Simulation summary

M05-2X gives C6H6N2O2S (P-1) a computed bandgap of 6.42 eV.
WC predicts that Al2 B6 Li1 (P6/mmm) has a computed bandgap of 0.00 eV.
r²SCAN+SOC predicts that Ni6 Sn1 Sr2 (C2/m) (+1% uniaxial strain along [100]) has a density of states within about 0.2 eV of the Fermi energy of 0.864 states/eV per atom.
LAK predicts that Ag1 I5 In4 (R-3m) has a m_h* (harmonic average over directions) of 0.347 m_0.
HISS+SOC gives C1 Y1 (Fm-3m) a volume per atom of 16.3 Å^3/atom.
r2SCAN predicts that Cr1 Cu2 N1 Zn1 (P4/mmm) has a density of states within about 0.2 eV of the Fermi energy of 0.356 states/eV per atom, a spin polarization near the Fermi level of 10.26 % and a maximum site-projected spin moment of 2.734 Bohr magnetons.
HSE06 gives Sn1 Te4 W1 (Cm) (remark: doubtful: it includes the strain energy of another functional's geometry) a heat of formation of 0.14 eV per atom.
HSEsol predicts that Al1 Ga1 P1 Ta6 (P-6) has a computed bandgap of 0.00 eV.
r2SCAN predicts that Al1 Ir1 Rh1 Zn1 (P-43m) has a volume per atom of 13.3 Å^3/atom.
rVV10 predicts that C3H3BrN2O3 (P21/m) (at 2 GPa) has a computed minimum vertical band gap of 2.669 eV.
vdW-DF-C09 predicts that Co1 Ge1 Ni3 Si1 (P-6m2) has a computed bandgap of 0.00 eV.
LDA predicts that Co1 Cu1 Ni2 Sn4 (P-3m1) has a volume per atom of 16.7 Å^3/atom.
PET-OMat-S+D3(BJ) (machine-learned potential) predicts that monoclinic ScOF (P21/c) (+2% biaxial strain in the (001) plane) has a volume per atom of 11.9 Å^3/atom. In the lab, unstrained ScOF (P21/c) shows a volume of 11.46 Å³/atom (diffraction).
r2SCAN predicts that Ba3 C3 N3 Rh1 (P63/m) (at 2 GPa) has a lattice constant a of 9.161 Å, a lattice parameter c of 5.742 Å, a D_calc of 4.718 g/cc, a mean nearest-neighbour (NN) spacing of 1.742 Å, a minimum first-shell distance around C of 1.230 Å and a distance from carbon to the furthest atom in its first coordination sphere of 1.230 Å. Experimentally, Ba3 C3 N3 Rh1 (P63/m) at ambient pressure has a = 9.233, c = 5.816 Å (293 K, synchrotron powder diffraction).
MACE-MPA-0 (machine-learned potential) predicts that Ag12 Al5 In1 (P-62m) has a single-crystal elastic constant C44 of 22.62 GPa, a Hill-averaged Poisson ratio of 0.348, an isotropic aggregate V_P of 3.886 km/s, a v_t (polycrystal) of 1.875 km/s and an elastic-constant Debye temperature T_D of 242.3 K.
PBEsol gives brannerite (UTi2O6) a net magnetization of 0.22 μ_B/atom.